Computed values

An isolated sheet of Mo4TeSe7 was studied in DFT-r2SCAN (remark: doubtful), where its electron affinity (EA) equals 4.1 eV. Within DFT-PBE, the ScKSTe(11-20) surface (space group R3m) (4.1 Å film) is found to have an electron affinity (EA) of 2.9 eV. Within DFT (LDA), AlInZnO4 (space group Imma) (remark: doubtful) is found to have a hole effective mass (harmonic mean over directions) of 1.294 m0. A neutral N monovacancy in Ti2CN (space group R-3m) (28-atom cell) was studied in vdW-DF2, where its density of states N(E) averaged over approximately E_F ± 0.4 eV equals 0.303 states/eV per atom. Within DFT-PBEsol, a Hf dopant on a Ga site in GaIn3Sb4 (space group P-43m) (1 in 4) is found to have a cell parameter a of 6.452 Å, an average distance from the impurity site to the 4 nearest atoms of 2.786 Å and a relative variation of the volume per atom of 1.483 %. In the lab, CdTe (F-43m) shows a bulk modulus of 43.7 GPa. cadmium telluride was studied in DFT-PBE, where its bulk modulus B_0 equals 36 GPa. Within DFT-PBE, Al2GaIn5P8 (space group Fmm2) is found to have a formation enthalpy of -0.3 eV per atom. Within DFT-r2SCAN, the Ga4P2AsSb(11-20) surface (space group R3m) (8.1 Å film) is found to have a calculated minimum direct energy gap of 1.606 eV. the diniobium carbide(11-20) surface (space group P-3m1) (6.3 Å film) was studied in DFT-PBEsol (remark: doubtful: it includes the strain energy of another functional's geometry), where its surface formation energy equals 3.4 J/m^2. A Te dopant on a Sb site (next to 1 Ga and 3 In) in InGa2AsSb2 (space group P3m1) (1 in 8) was studied in DFT-PBEsol, where its cell parameter a equals 4.329 Å, its c equals 10.68 Å, its average distance from the impurity site to the 4 nearest atoms equals 2.823 Å and its relative variation of the volume per atom equals 1.119 %. Within DFT-PBE, the (110) surface of Ca4ZnO5 (space group I4/m) (5.3 Å film) is found to have an ionization potential of 3.2 eV. Within DFT-PBE, a neutral native O interstitial in InAlO3 (space group R3c) (40-atom cell) is found to have a largest displacement of a host atom of 0.500 Å. the rock-salt cesium chloride(110) surface (12.5 Å film) was studied in DFT-PBEsol (remark: doubtful: it includes the strain energy of another functional's geometry), where its surface formation energy equals 0.2 J/m^2. B4PN3 (space group P-43m) was studied in GFN1-xTB (tight binding), where its bulk modulus B_0 equals 293 GPa. Within DFT-r2SCAN, Sn2PbAu2Mg (space group R3m) is found to have a formation enthalpy of -0.3 eV per atom. gallium(II) sulfide (space group P-6m2) was studied in r2SCAN+rVV10, where its CBM effective mass equals 0.49 m0. Within DFT-PBEsol, D022 Pd3Nb is found to have a density of states N(E) averaged over approximately E_F ± 0.4 eV of 0.498 states/eV per atom. Na4RbK3Te4 (space group P-43m) was studied in DFT-r2SCAN, where its CBM effective mass equals 0.28 m0. When CoTiO3 (R-3) is measured, the ordered moment is 3.08 μB (ilmenite, for Co, 1.5 K, neutron powder diffraction). ilmenite cobalt(II) titanate was studied in DFT-PBE, where its density of states N(E) averaged over approximately E_F ± 0.4 eV equals 0.336 states/eV per atom, its spin polarization P close to the Fermi level equals -98.67 % and its highest spin moment of any atom equals 2.590 μB. A sheet of YCl3 (space group C2/m) (1 layer) was studied in PBE+D3(BJ), where its ionization potential equals 8.3 eV. As measured, LiNbO3 (R3c) has an electron affinity of 1.5 eV. Within DFT-PBEsol, the ferroelectric lithium niobate(11-20) surface (7.7 Å film) is found to have an electron affinity (EA) of 4.3 eV. the ZnCd2STe2(11-20) surface (space group P3m1) (4.3 Å film) was studied in HSE06@PBE, where its calculated minimum direct energy gap equals 2.917 eV. The (11-20) surface of CdZnSSe (space group P3m1) (6.1 Å film) was studied in DFT-PBEsol, where its ionization potential equals 6.0 eV. the Ga5P2As2Sb(100) surface (space group Imm2) (8.0 Å film) was studied in DFT-PBEsol, where its average nearest-neighbor distance equals 2.407 Å, its separation of the film's two opposite outermost atomic planes equals 7.190 Å and its shortest interatomic distance equals 2.326 Å.